Compound, Symmetry, System, experimental value, Method, Remark, Result
Ruddlesden-Popper barium orthostannate, I4/mmm, "under uniaxial strain of +2% in the [110] direction, other dimensions fixed", -, r2SCAN, -, strain energy per atom 3.803 meV/atom; stress along the uniaxial loading direction (positive for tension) 3.614 GPa
InAsO3, R3m, -, -, PET-MAD-S 1.6 (machine-learned potential), -, K0 90 GPa
MgCdSSe, P3m1, "biaxial ε∥ = +3%, (0001) plane", -, r2SCAN, -, out-of-plane strain ε⊥ for the (0001) orientation -2.865 %
Ga2PN, P4/mmm, "(001) biaxial strain, ε∥ = +2.4%, ε⊥ = 0", -, OFR2, -, "D(E) averaged from about 0.2 eV below to about 0.2 eV above EF 0.480 states/eV per atom; avg. Fermi velocity vF 5.016 10⁵ m/s; strain energy per atom 12.56 meV/atom; average in-plane normal stress (+ tensile, − compressive) 6.288 GPa"
AuTlSe2, C2, -, -, WC, -, formation energy per atom -0.1 eV atom⁻¹
CaGaAlSe2S2, P2_1, "biaxial ε∥ = +0.8%, (010) plane", -, HSE06, -, calculated energy band gap 2.4 eV
MnFe2Co, I4/mmm, -, -, OFR2, -, net spin moment 1.2 μB per atom
CoNi8, I4/mmm, -, -, PBEsol+SOC, -, D(E) averaged from about 0.2 eV below to about 0.2 eV above EF 1.393 states/eV per atom; highest spin moment of any atom 1.767 μB; maximum absolute site-resolved orbital moment m_orb 0.072 μB
rutile titanium dioxide, P4_2/mnm, -, "highest zone-centre phonon 828 cm⁻¹ (300 K, polarised Raman)", PET-OMAD-S (machine-learned potential), without LO-TO splitting, top zone-centre optical mode 779 cm-1
Ta5Mo3, Cmmm, -, -, r2SCAN, -, electrical resistivity at 300 K 10 micro-ohm cm
delafossite PdCoO2, R-3m, "biaxial ε∥ = +1.6%, (10-10) plane", -, PET-OMat-S (machine-learned potential), -, "strain energy per atom 6.645 meV/atom; average in-plane normal stress (+ tensile, − compressive) 6.247 GPa"
CsYCdCl6, P312, -, -, PET-OMAD-S+D3(BJ) (machine-learned potential), -, C44 8.24 GPa; isotropic Poisson ratio (VRH) 0.327; longitudinal wave velocity of the polycrystalline aggregate 2.734 km s⁻¹; S-wave velocity of the polycrystalline material 1.386 km s⁻¹; θD from the mean sound velocity 145.7 K
Y6Cu2AlIn3, I4mm, -, -, PBEsol, -, C33 97.22 GPa; C44 50.02 GPa; isotropic Poisson ratio (VRH) 0.281; longitudinal wave velocity of the polycrystalline aggregate 4.346 km s⁻¹; S-wave velocity of the polycrystalline material 2.397 km s⁻¹; θD from the mean sound velocity 278.4 K
Hf4AuC2P, P-6m2, -, -, OFR2, -, formation energy per atom -1.0 eV atom⁻¹
In2Ga5Sb7, R3m, -, -, MACE-MPA-0+D3(BJ) (machine-learned potential), -, cell volume per atom 30 A^3/atom
hexagonal nickel nitride, -, -, -, PBEsol, -, lowest zone-centre optic mode frequency (negative when imaginary) 150.2 cm-1
Na2AlGaS3Te, P1, -, -, MACE-MPA-0 (machine-learned potential), -, K0 30 GPa
NaIr2, Fd-3m, -, -, HISS, -, K0 175 GPa
SrSnF6, R-3, -, -, HSE06, -, effective mass of electrons 0.67 m_e
YGeS, P4/nmm, -, -, HISS, -, D(E) averaged from about 0.2 eV below to about 0.2 eV above EF 0.241 states/eV per atom
LaFe2, Fd-3m, -, -, mTASK, -, calculated energy band gap 0.0 eV
MnGaP2O8, C2, on the lattice of AlGaP2O8, -, PET-OMat-S (machine-learned potential), -, lowest zone-centre optic mode frequency (negative when imaginary) 48.59 cm-1
Hf3TiIr4, Imm2, -1.5% biaxial strain in the (100) plane, -, HSE06, -, lowest zone-centre optic mode frequency (negative when imaginary) 41.25 cm-1
Ta3MoW4, P4/mmm, -, -, PBEsol, -, formation energy per atom -0.1 eV atom⁻¹
RbCdClBr2, P2_1/m, "biaxial ε∥ = -1.5%, (001) plane", -, r2SCAN, -, maximum first-shell Br–neighbour separation r_max 2.890 angstrom; out-of-plane strain ε⊥ for the (001) orientation 1.610 %
BaScGeF, P4/nmm, -, -, PBEsol, -, isotropic shear modulus μ (Hill approximation) 23.05 GPa; VRH-averaged elastic modulus E 58.76 GPa; C11 90.59 GPa; C12 23.37 GPa; C13 32.22 GPa
In2ZrBr6, P-3m1, -, -, DD-RSH-CAM, -, calculated smallest direct gap 3.910 eV
Cu2CdSiSSe3, Cm, -, -, optB86b-vdW, doubtful: it includes the strain energy of another functional's geometry, formation energy per atom -0.4 eV atom⁻¹
Pd3S, Cmcm, -, -, HSE06, -, D(E) averaged from about 0.2 eV below to about 0.2 eV above EF 0.190 states/eV per atom
LuPt2Si2, I4/mmm, same cell size and shape as LuCr2Si2, -, PET-OMat-S (machine-learned potential), -, lowest zone-centre optic mode frequency (negative when imaginary) 33.66 cm-1
Hf3Cu, P4/mmm, same cell size and shape as Hf3Pd, -, HSE06, -, calculated energy band gap 0.0 eV
Sr2CaPbTe4, P2/m, +1.5% uniaxial strain along [001], -, BEEF-vdW, -, lowest zone-centre optic mode frequency (negative when imaginary) 36.88 cm-1